| Formula | Symmetry | Case | Functional | Calculated energy gap [eV] | observed |
|---|---|---|---|---|---|
| Ca2BO3F | No. 167 | - | optB88-vdW | 3.39 | - |
| HfWO5 | No. 6 | - | WC | 1.47 | - |
| C3H5AuClN | P21/m | at 8 GPa | revPBE0 | 4.37 | - |
| CoZn2Ge | P63/mmc | - | DFT (r2SCAN) | 0.00 | - |
| chalcopyrite CuGaS2 | I-42d | - | B1WC | 2.02 | band gap = 2.5 eV (10 K, free-exciton photoluminescence) |
| CdSbP | No. 5 | - | BEEF-vdW | 0.18 | - |
| Cu3AgHf2S4Se2 | No. 1 | - | hybrid DFT (HSE06) | 1.70 | - |
| Hf3ZrO8 | No. 115 | -1% biaxial strain in the (110) plane | GW (G0W0 from PBE) | 6.00 | - |